DFT results

Hg2SSe (R3m, #160) was studied in DFT-r2SCAN, where its elastic constant C44 equals 11.52 GPa, its Poisson's ratio (Hill average) equals 0.383, its longitudinal speed of sound in a polycrystal equals 3.064 km/s, its transverse speed of sound in a polycrystal equals 1.335 km/s and its elastic Debye temperature equals 147.8 K.
Within SevenNet-0 (machine-learned potential), Zn2Sc3AlO8 (R-3m) is found to have an elastic constant C44 of 64.41 GPa, a Poisson's ratio (Hill average) of 0.304, a longitudinal speed of sound in a polycrystal of 7.505 km/s, a transverse speed of sound in a polycrystal of 3.984 km/s and an elastic Debye temperature of 585.2 K.
CdZn2In2O6 (R3m) was studied in SevenNet-l3i5 (machine-learned potential), where its elastic constant C44 equals 32.81 GPa, its Poisson's ratio (Hill average) equals 0.368, its longitudinal speed of sound in a polycrystal equals 5.336 km/s, its transverse speed of sound in a polycrystal equals 2.438 km/s and its elastic Debye temperature equals 339.2 K.
Within PET-OMat-S (machine-learned potential), Sn3Si2 (tin silicide) (R3m, #160) is found to have an elastic constant C44 of 22.61 GPa.
Within PW91, fcc Ir (Fm-3m) is found to have an elastic constant C44 of 247.4 GPa. Measurements on it find a C44 of 256 GPa (single crystal, 300 K).
Within DFT-r2SCAN, intermetallic TiNi2Al (Fm-3m, #225) is found to have an elastic constant C44 of 104.9 GPa, a Poisson's ratio (Hill average) of 0.321, a longitudinal speed of sound in a polycrystal of 6.615 km/s, a transverse speed of sound in a polycrystal of 3.398 km/s and an elastic Debye temperature of 488.2 K. In the lab, TiNi2Al (Fm-3m) shows a Debye temperature of 411 K (calorimetric, low-temperature specific heat).
CuI2 (copper iodide) (P4/mmm, #123) was studied in GFN1-xTB (tight binding), where its elastic constant C44 equals -1.28 GPa.
Within PET-OMAD-S (machine-learned potential), ZnSiN2 (P3m1, #156) is found to have an elastic constant C44 of 71.52 GPa.
Within MACE-MPA-0 (machine-learned potential), CdZn4S5 (I-4m2) is found to have an elastic constant C44 of 38.62 GPa.
intermetallic AgNiAl3 (P3m1, #156) was studied in SevenNet-0 (machine-learned potential), where its elastic constant C44 equals 26.34 GPa, its Poisson's ratio (Hill average) equals 0.392, its longitudinal speed of sound in a polycrystal equals 5.297 km/s, its transverse speed of sound in a polycrystal equals 2.231 km/s and its elastic Debye temperature equals 299.3 K.
Within rigid-ion Morse (force field), ZrGeO4 (I-4m2, #119) (remark: doubtful: it relaxed to a cell whose proportions differ from the given one's by over 8%) is found to have an elastic constant C44 of 60.74 GPa, a Poisson's ratio (Hill average) of 0.331, a longitudinal speed of sound in a polycrystal of 7.997 km/s, a transverse speed of sound in a polycrystal of 4.020 km/s and an elastic Debye temperature of 581.1 K.
CuAlO2 (R3m) was studied in MACE-MPA-0 (machine-learned potential), where its elastic constant C44 equals 22.64 GPa, its Poisson's ratio (Hill average) equals 0.366, its longitudinal speed of sound in a polycrystal equals 5.915 km/s, its transverse speed of sound in a polycrystal equals 2.715 km/s and its elastic Debye temperature equals 402.8 K.
Zn5STe4 (R3m, #160) was studied in Stillinger-Weber (force field), where its elastic constant C44 equals 23.16 GPa, its Poisson's ratio (Hill average) equals 0.329, its longitudinal speed of sound in a polycrystal equals 4.394 km/s, its transverse speed of sound in a polycrystal equals 2.218 km/s and its elastic Debye temperature equals 248.3 K.
ZnHgSTe (P3m1, #156) was studied in Stillinger-Weber (force field), where its elastic constant C44 equals 21.65 GPa, its Poisson's ratio (Hill average) equals 0.336, its longitudinal speed of sound in a polycrystal equals 3.814 km/s, its transverse speed of sound in a polycrystal equals 1.895 km/s and its elastic Debye temperature equals 212.0 K.
MoP (molybdenum phosphide) (I41md, #109) was studied in PET-OMAD-S (machine-learned potential) (remark: doubtful: differences from other cells or methods may come from unequal k-meshes, smearings or other settings), where its elastic constant C44 equals 85.62 GPa, its Poisson's ratio (Hill average) equals 0.320, its longitudinal speed of sound in a polycrystal equals 6.760 km/s, its transverse speed of sound in a polycrystal equals 3.475 km/s and its elastic Debye temperature equals 479.0 K. Measurements on MoP (hexagonal WC-type, P-6m2) find a Debye temperature of 573 K (single crystal, calorimetric, specific heat).
intermetallic La3Au4 (R-3, #148) was studied in SevenNet-0 (machine-learned potential), where its elastic constant C44 equals 16.16 GPa, its Poisson's ratio (Hill average) equals 0.396, its longitudinal speed of sound in a polycrystal equals 2.819 km/s, its transverse speed of sound in a polycrystal equals 1.171 km/s and its elastic Debye temperature equals 132.9 K.
Within DFT (LDA), Ga3As2Bi (I-4m2) is found to have an elastic constant C44 of 41.61 GPa, a Poisson's ratio (Hill average) of 0.265, a longitudinal speed of sound in a polycrystal of 4.115 km/s, a transverse speed of sound in a polycrystal of 2.326 km/s and an elastic Debye temperature of 264.0 K.
K2CdZnP2 (potassium cadmium zinc phosphide) (P-6m2, #187) (on the lattice of K2CdZnAs2) was studied in PET-MAD-S 1.6 (machine-learned potential), where its elastic constant C44 equals 15.14 GPa, its Poisson's ratio (Hill average) equals 0.181, its longitudinal speed of sound in a polycrystal equals 4.164 km/s, its transverse speed of sound in a polycrystal equals 2.597 km/s and its elastic Debye temperature equals 280.3 K.
Within SevenNet-l3i5+D3(BJ) (machine-learned potential), GeSiS4 (P-4m2) is found to have an elastic constant C44 of 9.64 GPa and a Poisson's ratio (Hill average) of 0.259.
Within MACE-MPA-0 (machine-learned potential), intermetallic Co2NiCu (R3m, #160) is found to have an elastic constant C44 of 73.40 GPa, a Poisson's ratio (Hill average) of 0.291, a longitudinal speed of sound in a polycrystal of 5.763 km/s, a transverse speed of sound in a polycrystal of 3.128 km/s and an elastic Debye temperature of 464.2 K.
Within PET-OMAD-S (machine-learned potential), In3GaN3As (P3m1, #156) (remark: doubtful: the cell is unstable against strain in DFT) is found to have an elastic constant C44 of 31.95 GPa, a Poisson's ratio (Hill average) of 0.362, a Vickers hardness (empirical estimate) of 4.641 GPa, a longitudinal speed of sound in a polycrystal of 4.671 km/s, a transverse speed of sound in a polycrystal of 2.174 km/s and an elastic Debye temperature of 283.7 K.
AcN (P63mc) was studied in MACE-MPA-0 (machine-learned potential), where its elastic constant C44 equals 25.02 GPa, its Poisson's ratio (Hill average) equals 0.394, its longitudinal speed of sound in a polycrystal equals 3.038 km/s, its transverse speed of sound in a polycrystal equals 1.270 km/s and its elastic Debye temperature equals 146.2 K.
Al3P3N8 (P-6) was studied in SevenNet-l3i5 (machine-learned potential), where its elastic constant C44 equals 69.52 GPa, its Poisson's ratio (Hill average) equals 0.300, its longitudinal speed of sound in a polycrystal equals 9.951 km/s, its transverse speed of sound in a polycrystal equals 5.317 km/s and its elastic Debye temperature equals 796.8 K.
Within MACE-MPA-0 (machine-learned potential), LiAgSb2O6 (R32, #155) is found to have an elastic constant C44 of 21.18 GPa, a Poisson's ratio (Hill average) of 0.365, a longitudinal speed of sound in a polycrystal of 5.625 km/s, a transverse speed of sound in a polycrystal of 2.591 km/s and an elastic Debye temperature of 381.3 K.